Sb3Ga2PAs4 (R3m) | PET-OMat-S (machine-learned potential) (remark: doubtful: the cells may differ in a second way, such as a distortion that only some of them made, so their differences needn't come from the stated change) | modulus of rigidity (Hill average) 22.98 GPa | isotropic Young's modulus in the Voigt–Reuss–Hill (VRH) scheme 58.80 GPa | single-crystal elastic constant C11 97.52 GPa | single-crystal elastic constant C12 32.12 GPa | single-crystal elastic constant C13 27.87 GPa | single-crystal elastic constant C33 50.70 GPa
NaBiCl4, isolated sheet, +4% in-plane biaxial strain | PBEsol+D3 | E_strain 6.485 meV per atom | average in-plane stress (tensile positive) 0.653 N/m
antifluorite K2O, [111] axis strained uniaxially by -0.8% | GGA-PBEsol | E_strain 0.125 meV per atom | uniaxial stress σ (positive in tension) -0.201 GPa
orthorhombic AgCu2Sn (Pmn21, #31), (001)-plane biaxial strain: +1% | GGA-PBEsol | distance from Cu to its farthest first-shell neighbor 3.098 angstrom | lattice strain Δd/d_0 of the (001) planes -0.949 %
monoclinic ordered In0.5Ga1.5O3 (Cm, #8), (001)-plane biaxial strain: +1.5% | GGA-PBE | a-axis length 13.00 angstrom | b-axis length 3.225 angstrom | unit-cell edge length c 5.963 angstrom | theoretical density 5.729 g/cm3 | mean NN distance 1.916 angstrom | min. Ga–1NN distance 1.844 angstrom
orthorhombic Sc2InY2N5 (Immm, #71) | vdW-DF-cx | calculated min. direct gap 0.669 eV
GaS, sheet | HSE06@PBE | calculated bandgap 3.27 eV
monoclinic GaSc4InN6 (C2/m, #12) | GGA-PBEsol | calculated min. direct gap 1.503 eV
orthorhombic RbTiOSe (Pmm2, #25) | MACE-MPA-0 (machine-learned potential) | modulus of rigidity (Hill average) 10.33 GPa | isotropic Young's modulus in the Voigt–Reuss–Hill (VRH) scheme 28.21 GPa
tetragonal Sr2HfPbO6 (P4/mmm, #123) | GGA-PBEsol | volume 14.4 Å3/atom
CsCl-type RbBr (Pm-3m) | PBE0 | calculated min. direct gap 5.888 eV; vs lab value: RbBr (Fm-3m): band gap = 7.7 eV (single crystal)
tetragonal MgLaYO4 (I4mm, #107), pressurized to 6 GPa | PET-MAD-S 1.6 (machine-learned potential) | volume 12.2 Å3/atom
hexagonal ordered GaSe0.5S0.5 (P-6m2, #187) | PBE+D3(BJ) | bulk modulus K 34 GPa
YLu2ScO6 (R3), +1% biaxial strain in the (11-20) plane | r²SCAN | a-axis length 5.686 angstrom | unit-cell edge length c 15.62 angstrom | theoretical density 6.659 g/cm3 | mean NN distance 2.159 angstrom | min. Y–1NN distance 2.191 angstrom | distance from Y to its farthest first-shell neighbor 2.426 angstrom
rhombohedral Li2MnV3O8 (R3m, #160), [0001] axis strained uniaxially by -1% | revTPSS | hole effective mass m_h* harmonically averaged over directions 2.159 m_e | maximum site-projected spin moment 4.199 Bohr magnetons
perovskite RbMnF3 (Pm-3m) | PET-OMat-S (machine-learned potential) | volume 16.0 Å3/atom
monoclinic ordered In0.5Ga0.25Al0.25N (P21, #4), shear strain of +4.5% between the [100] and [010] directions | GFN1-xTB (tight binding) (remark: without LO-TO splitting) | highest phonon wavenumber at q = 0 (without LO–TO splitting) 493 1/cm
Co4Nb2O9 (P-3c1) | PBE+U | maximum site-projected spin moment 2.700 Bohr magnetons; vs lab value: ordered moment = 3 μB (for Co, 4.2 K)
cubic Mn3Ge (Pm-3n, #223), [001] axis strained uniaxially by -2% | SevenNet-l3i5 (machine-learned potential) | E_strain 2.479 meV per atom | uniaxial stress σ (positive in tension) -3.731 GPa
GeS (R3m) | r²SCAN (remark: doubtful: it relaxed to a cell whose proportions differ from the given one's by over 8%) | calculated min. direct gap 0.735 eV; vs lab value: GeS (Pnma): smallest direct gap = 1.6 eV (single crystal, room-temperature absorption)
RbKBrI (P4/mmm), +1.2% biaxial strain in the (001) plane | GW (G₀W₀@PBE) | calculated min. direct gap 6.194 eV
Pb3ZrNb2O9 (Cmmm), +0.8% biaxial strain in the (001) plane | r²SCAN | mean density of states in a window of roughly ±0.4 eV centred on E_F 0.317 states/eV per atom | E_strain 2.099 meV per atom | mean in-plane stress σ_∥ (positive = tensile) 2.876 GPa
orthorhombic SrNbO3 (Imma, #74) | GGA-PBEsol | mean density of states in a window of roughly ±0.2 eV centred on E_F 0.244 states/eV per atom | energy difference ΔE with respect to the Pm-3m phase -5.60 meV per atom
L21 MnFe2Al, [110] axis strained uniaxially by +1.6% | GGA-PBEsol (remark: not the ground state) | theoretical density 7.254 g/cm3 | mean NN distance 2.419 angstrom | min. Mn–1NN distance 2.418 angstrom | distance from Mn to its farthest first-shell neighbor 2.447 angstrom | average lateral strain -0.340 %